Al3Ga4N5P2 [Cm], substitutional silicon on the gallium site (site 3 of 4), 1 in 8
functional: r2SCAN+D3(BJ)
substitutional energy: 0.23 eV

AlMg4NbO8 [F-43m], neutral niobium vacancy, 56-atom cell
functional: r²SCAN
net spin magnetisation per cell: 5 μB
largest atomic spin magnetic moment: 0.808 μB

AuPd2Pt [R-3m], (11-20) surface plane, 11.1 Å film
functional: GGA-PBEsol
surface energy γ: 1.87 J/m2

F2O9Pb2Ti4 [C2/m]
functional: r²SCAN
a: 14.77 Å
lattice constant b: 3.818 Å
lattice parameter c: 10.27 Å
measured: a = 14.63, b = 3.83 Å (powder, synchrotron X-ray Rietveld refinement, on the paper's own axes)

C5Ge2Si5 [P3m1], neutral germanium vacancy (3-fold site), 48-atom cell, from the pure elements
functional: GGA-PBEsol
formation energy E_f: 5.56 eV

RbCaCl3 [R3c], (11-20) surface, 7.5 Å film
functional: GGA-PBEsol
VBM depth below vacuum: 7.03 eV

Hf3MoRu2 [P4/mmm]
functional: GGA-PBEsol
ΔHf: -0.50 eV atom⁻¹

Mo3NbS4Se4 [P-6m2], substitutional chlorine on the selenium site (next to 3 Nb), 1 in 16
functional: r2SCAN+D3(BJ)
average DOS within approximately ±0.4 eV of the Fermi level: 0.164 states/eV per atom

Ge2SSe [Pmc21], two-dimensional (2D) nanosheet, 3 layers
functional: rev-vdW-DF2
remark: doubtful
electron effective mass m*: 1.76 m₀

As5Ga2In4P [P1], neutral indium vacancy (site 2 of 4), 36-atom cell
functional: GAM
calculated occupied-unoccupied gap: 0.000 eV

MoN3Y [P21/m]
functional: optB86b-vdW
remark: doubtful: it includes the strain energy of another functional's geometry
ΔHf: -1.09 eV atom⁻¹

Ba2PtAuAl4, (010) film, about 8 Å thick (on the ordered crystal's own axes), with Sn for the outermost Al
functional: GAM
remark: doubtful
average DOS within approximately ±0.2 eV of the Fermi level: 0.456 states/eV per atom

SSeY [P1]
functional: SevenNet-0+D3(BJ) (machine-learned potential)
θD^el: 233.7 K

CuGa2Pd3 [Ibam], (010) surface plane, 19.7 Å film
functional: HSE12s
calculated band gap Eg: 0.00 eV

černýite (CdCu2S4Sn), substitutional erbium on the tin site, 1 in 4
functional: HISS
calculated largest gap near EF: 1.658 eV
calculated occupied-unoccupied gap: 0.000 eV
measured: undoped CdCu2S4Sn (stannite, I-42m): band gap = 1.29 eV (direct)

FeS4Sc2 [I41/amd], neutral copper at an interstitial site, 28-atom cell, from the pure elements
functional: HSE
remark: doubtful: it includes the strain energy of another functional's geometry
formation energy E_f: 1.39 eV

Mg2RhAl3 [R-3m], Co substituting for Rh, 1 in 4
functional: MACE-MPA-0 (machine-learned potential)
substitutional energy: 1.39 eV

In6PSb5 [C2/m], (110) surface, 7.9 Å film
functional: HSE
remark: doubtful: this k-mesh is coarse for a metal
E_vac − E_CBM: 3.88 eV

CrB-type AlHf, (110) surface plane, 12.3 Å film
functional: GGA-PBEsol
calculated band gap Eg: 0.00 eV

HfMg3Pd4 [I4/mmm], neutral palladium-on-magnesium antisite (next to 4 Hf, 2 Mg and 8 Pd), 32-atom cell
functional: r²SCAN
average DOS within approximately ±0.4 eV of the Fermi level: 0.516 states/eV per atom

SrMg2Au4Al [R-3m]
functional: MACE-MPA-0 (machine-learned potential)
lowest optical phonon frequency at Γ (imaginary shown as negative): 43.04 cm^-1

FeO4Se [Pmn21]
functional: r2SCAN+rVV10
remark: not the ground state; doubtful: it includes the strain energy of another functional's geometry
ΔHf: -0.94 eV atom⁻¹

Co8CuIrAl10 [P2/m]
functional: SevenNet-l3i5 (machine-learned potential)
S-wave velocity of the polycrystalline material: 3.270 km/s
θD^el: 476.0 K

Al2Ni2PtRu, slab model of the (110) surface, about 8 Å thick
functional: GGA-PBEsol
a: 3.944 Å
lattice constant b: 9.672 Å
mean NN distance: 2.445 Å
separation of the outermost nuclei along the surface normal: 6.299 Å